DFT results

formula	symmetry	case	functional	remark	result	measured
BaCd	Pm-3m	-	PET-OMAD-S (machine-learned potential)	without LO-TO splitting	highest phonon wavenumber at q = 0 (without LO–TO splitting) 89 cm^-1	-
HgSrO2	R-3m, #166	-	PBEsol	-	isotropic shear modulus μ (Hill approximation) 15.20 GPa; Young's modulus (Voigt–Reuss–Hill average) 42.19 GPa; stiffness matrix element C11 77.92 GPa; stiffness matrix element C12 34.18 GPa; stiffness matrix element C13 50.77 GPa	-
Zn4Te3O	P-43m, #215	-	PBEsol	-	density 5.946 g/cm³; mean NN distance 2.276 angstrom; lattice parameter a 5.692 angstrom; average distance from Te to its 4 nearest neighbors 2.624 angstrom; average distance from O to its 4 nearest neighbors 2.067 angstrom	-
SrPb3Te4	Pm-3m	-	PET-OMAD-S (machine-learned potential)	-	shear sound speed (polycrystalline) 1.593 km s⁻¹; θ_D from elastic constants 162.6 K	-
B4SbP3	P-43m, #215	-	PBEsol+D3(BJ)	-	harmonic average of the effective mass of holes over crystal directions 0.300 m_e	-
AlB2-type YB2	-	uniaxial strain ∥ [11-20]: +2%	MACE-MPA-0 (machine-learned potential)	without LO-TO splitting	highest phonon wavenumber at q = 0 (without LO–TO splitting) 601 cm^-1	-
Ag	-	strained +3% in shear between [001] and [110]	EAM (force field)	-	E_strained − E_unstrained 2.732 meV/atom; shear stress τ 1.706 GPa	-
Al2GaP2As	I-4m2	-	PBEsol	without LO-TO splitting	highest phonon wavenumber at q = 0 (without LO–TO splitting) 438 cm^-1	-
2H-SnS2	P-3m1	+0.8% biaxial strain in the (0001) plane	PBE+D3(BJ)	-	isotropic shear modulus μ (Hill approximation) 23.09 GPa; Young's modulus (Voigt–Reuss–Hill average) 56.79 GPa; stiffness matrix element C11 120.3 GPa; stiffness matrix element C12 30.75 GPa; stiffness matrix element C13 14.29 GPa	-
B1 PbSe	-	-1% (111) biaxial strain	PBEsol	-	lattice parameter a 6.077 angstrom; density 8.473 g/cm³; mean NN distance 3.038 angstrom; minimum first-shell coordination distance d_min of Pb 3.038 angstrom; maximum distance from Pb to its first-shell neighbors 3.038 angstrom; lattice strain Δd/d_0 of the (111) planes 1.128 %	unstrained PbSe (Fm-3m): a = 6.124 Å; unstrained PbSe (clausthalite, cubic, Fm-3m): density 8.1 g/cm³ (single crystal)
Zr2TiN3	I4/mmm, #139	-	PET-OMAD-S (machine-learned potential)	-	isotropic shear modulus μ (Hill approximation) 138.0 GPa; Young's modulus (Voigt–Reuss–Hill average) 346.9 GPa; stiffness matrix element C11 414.1 GPa; stiffness matrix element C12 205.4 GPa; stiffness matrix element C13 107.4 GPa; stiffness matrix element C33 474.8 GPa	-
AlRu3	Pm-3n, #223	-	AM05	doubtful	average DOS within approximately ±0.2 eV of the Fermi level 1.156 states/eV per atom	-
RhAl	P3m1, #156	-	MACE-MPA-0 (machine-learned potential)	-	E_f -0.4 eV per atom	RhAl (Pm-3m): formation enthalpy -212.7 kJ/mol (powder, direct synthesis calorimetry)
CuScS2	P3m1, #156	-	PBEsol	without LO-TO splitting	highest phonon wavenumber at q = 0 (without LO–TO splitting) 371 cm^-1	-
SnNi2Ag	Fm-3m, #225	-	vdW-DF-cx	-	average volume per atom 15 A^3/atom	-
B1 LiCl	-	+2.4% (001) biaxial strain	HSE06@PBE	-	calculated direct gap E_g,dir 7.633 eV	unstrained LiCl (Fm-3m): band gap 9.33 eV